Simulation summary

With PBE+D3(BJ), we obtain for GaAs a mean atomic volume of 22.9 Å³/atom. In experiments on it, the volume is 22.59 Å³/atom (diffraction).